ordered Ta₀.₇₅Nb₀.₂₅VO₅ [Pm] was studied in r²SCAN+SOC, where its electronic band gap at the r2SCAN+SOC level equals 2.48 eV. Within r²SCAN+SOC, Y2TiS5 [Pnma] is found to have an electronic band gap at the r2SCAN+SOC level of 1.15 eV. Ca₄SbPO [I4mm] was studied in r²SCAN+SOC, where its electronic band gap at the r2SCAN+SOC level equals 1.40 eV. Within r²SCAN+SOC, Ba₃Ge₆O₉N₄ [P3] is found to have an electronic band gap at the r2SCAN+SOC level of 3.73 eV. Ca₄BiAsBr₂ [P2/m] was studied in r²SCAN+SOC, where its electronic band gap at the r2SCAN+SOC level equals 0.82 eV. SrAu₂Br₈ [I422] was studied in r²SCAN+SOC, where its electronic band gap at the r2SCAN+SOC level equals 0.79 eV. Within r²SCAN+SOC, Ba₂SrRe₂N₆ [C2/m] is found to have an electronic band gap at the r2SCAN+SOC level of 1.94 eV. Within r²SCAN+SOC, BaZr₄(AsO₄)₆ [R3̄] is found to have an electronic band gap at the r2SCAN+SOC level of 5.21 eV. GaAlO₃ [Pna2₁] was studied in r²SCAN+SOC, where its electronic band gap at the r2SCAN+SOC level equals 4.17 eV. Experiment gives GaAlO3 (alloy, R-3c) a band gap of 6.45 eV (film, XPS energy-loss onset). Within r²SCAN+SOC, CsAsTeO₆ [P312] is found to have an electronic band gap at the r2SCAN+SOC level of 3.71 eV. Within r²SCAN+SOC, C₁₃H₁₀ClN₃OS [P1̄] is found to have an electronic band gap at the r2SCAN+SOC level of 2.90 eV. Within r²SCAN+SOC, CsSc₂Cl₇ [P2₁/m] is found to have an electronic band gap at the r2SCAN+SOC level of 3.64 eV. Within r²SCAN+SOC, Fr₃(B₁₂H₁₂)Br [R3̄m] is found to have an electronic band gap at the r2SCAN+SOC level of 4.91 eV. Within r²SCAN+SOC, CsSiBO₄ [Pna2₁] is found to have an electronic band gap at the r2SCAN+SOC level of 6.13 eV. Ra₃PbSe₄ [Cmmm] was studied in r²SCAN+SOC, where its electronic band gap at the r2SCAN+SOC level equals 2.00 eV. Within r²SCAN+SOC, AlAsSe4 [C2/c] is found to have an electronic band gap at the r2SCAN+SOC level of 1.00 eV. Within r²SCAN+SOC, Fr₂InBr₅ [I4mm] is found to have an electronic band gap at the r2SCAN+SOC level of 2.95 eV. Within r²SCAN+SOC, C₁₂H₁₁BrO₄ [P1̄] is found to have an electronic band gap at the r2SCAN+SOC level of 2.07 eV. Within r²SCAN+SOC, ordered Mg₀.₅Hg₀.₅S [P3m1] is found to have an electronic band gap at the r2SCAN+SOC level of 1.24 eV. KBrF₂ [R3̄m] was studied in r²SCAN+SOC, where its electronic band gap at the r2SCAN+SOC level equals 2.97 eV. Ba₂ThPoO₆ [R3̄] was studied in r²SCAN+SOC, where its electronic band gap at the r2SCAN+SOC level equals 2.36 eV. Within r²SCAN+SOC, KLuMo₂O₈ [Pbcn] is found to have an electronic band gap at the r2SCAN+SOC level of 3.88 eV. Sr2GaSbO6 [Fm-3m] was studied in r²SCAN+SOC, where its electronic band gap at the r2SCAN+SOC level equals 1.94 eV. Measurements on Sr2GaSbO6 (I4/m) find a band gap of 3.52 eV (powder, 295 K, diffuse reflectance). PbC4NH5S2 [P-1] was studied in r²SCAN+SOC, where its electronic band gap at the r2SCAN+SOC level equals 2.16 eV.